Simulation summary

1. InAlPAs (Pm), -1.5% uniaxial strain along [010]: PET-OMAD-S+D3(BJ) (machine-learned potential) energy relative to the unstrained cell 1.489 meV/atom, uniaxial stress, positive in tension -1.342 GPa
2. LiAg2Sn (P4/mmm): r²SCAN density 7.804 g/cm³, mean distance to the nearest neighbour 2.937 Å
3. CuIr2P2I2 (F-43m): GGA-PBE density 7.960 g/cm³, mean distance to the nearest neighbour 2.424 Å, lattice constant a 10.84 Å, mean distance from the Ir site to its 3 nearest neighbours 2.355 Å
4. TiTaNbCo9 (P4mm), (110) biaxial strain, ε = +3%: SCAN volume 12 Å³ per atom
5. titanium tetrabromide (C2/c), (001) biaxial strain, ε = -2.4%: PBE+D3(BJ) volume 28 Å³ per atom [lab value: unstrained TiBr4 (Pa-3): volume = 35.67 Å³/atom (diffraction)]
6. post-perovskite calcium iridate, (001) biaxial strain, ε = +0.8%: SevenNet-l3i5 (machine-learned potential) volume 12 Å³ per atom [lab value: unstrained CaIrO3 (Cmcm): volume = 11.29 Å³/atom (2 K, diffraction)]
7. Ge2C3 (R3m), under an applied pressure of 4 GPa: LDA density of states within about 0.2 eV of the Fermi level 0.154 states/eV per atom
8. B5AlSb6 (Cm): HSE06@PBE calculated smallest direct gap 1.018 eV
9. Nb2CuAl (Pmmm), (001) biaxial strain, ε = +1%: PET-OMat-S (machine-learned potential) volume 16 Å³ per atom
10. K2TaNbO6 (Fm-3m), under an applied pressure of 5 GPa: LDA lattice constant a 7.860 Å, density 6.129 g/cm³, mean distance to the nearest neighbour 2.126 Å, shortest distance from Nb to its first shell of neighbours 1.963 Å, longest distance from Nb to its first shell of neighbours 1.963 Å, change in volume -2.227 %
11. Hf2Ta3C5 (R-3m), -1% uniaxial strain along [1-100]: RPBE density of states within about 0.2 eV of the Fermi level 0.255 states/eV per atom, energy relative to the unstrained cell 1.918 meV/atom, uniaxial stress, positive in tension -5.099 GPa
12. 3R-molybdenum diselenide (R3m), (0001) biaxial strain, ε = +1%: GFN1-xTB (tight binding) (remark: doubtful: it relaxed to a cell whose proportions differ from the given one's by over 8%) energy relative to the unstrained cell 1.955 meV/atom, mean in-plane stress, positive in tension 1.517 GPa
13. PtNi3Si4 (Pm), (001) biaxial strain, ε = +1%: LAK density of states within about 0.2 eV of the Fermi level 0.242 states/eV per atom
14. Zr2HfO6 (P-3m1), at 10 GPa: r²SCAN calculated smallest direct gap 4.309 eV
15. ordered Sc0.75In0.25N (R-3m), uniaxial [0001] strain of -4.5%: PET-MAD-S 1.6 (machine-learned potential) energy relative to the unstrained cell 27.33 meV/atom, uniaxial stress, positive in tension -16.71 GPa
16. Ruddlesden–Popper KLaTiO4: AM05+U calculated band gap 3.1 eV [lab value: band gap = 4.09 eV (powder)]
17. Li2RhPtGa4 (R-3m), +2% biaxial strain in the (0001) plane: optB88-vdW density of states within about 0.2 eV of the Fermi level 0.317 states/eV per atom
18. L12 triiron aluminide, magnetic moments reversed on every other (111) plane: GGA-PBEsol calculated band gap 0.0 eV [lab value: Fe3Al (Fm-3m): band gap = 0 eV (metallic, no gap)]
19. InBN2 (P3m1): GGA-PBEsol mean electron effective mass 0.18 electron masses
20. VHfSi2 (Pmmm): PET-MAD-S 1.6 (machine-learned potential) bulk modulus 137 GPa
21. Ru5Ni (P-3m1): SevenNet-l3i5 (machine-learned potential) volume 14 Å³ per atom
22. PbHgSeTe (R3m): GGA-PBE lowest optical phonon at the zone centre (negative if imaginary) 17.54 cm⁻¹
23. iron palladium (R-3m), spin-polarized, FM: GGA-PBEsol formation energy 0.0 eV per atom
24. AlB2P3 (Cmcm): rev-vdW-DF2 formation energy 0.1 eV per atom